How well do first-principles methods describe CuRh2O4 (I41/amd)?

Lattice constant c. Experiment gives 7.897 Å (tetragonally distorted spinel, 300 K, powder X-ray diffraction), 7.902 Å (tetragonally distorted spinel, 300 K, neutron powder diffraction) and 7.901 Å (295 K, diffraction). Calculations give 8.503 Å with r2SCAN.

Curie-Weiss temperature. Measurements give -70 K (tetragonally distorted spinel). Calculations give 113 K with r2SCAN.

Volume. Measurements give 10.76 Å³/atom (295 K, diffraction). Calculations give 10.71 Å³/atom with r2SCANh, 10.92 Å³/atom with r2SCAN+U, 10.88 Å³/atom with r2SCAN and 10.74 Å³/atom with HSE06.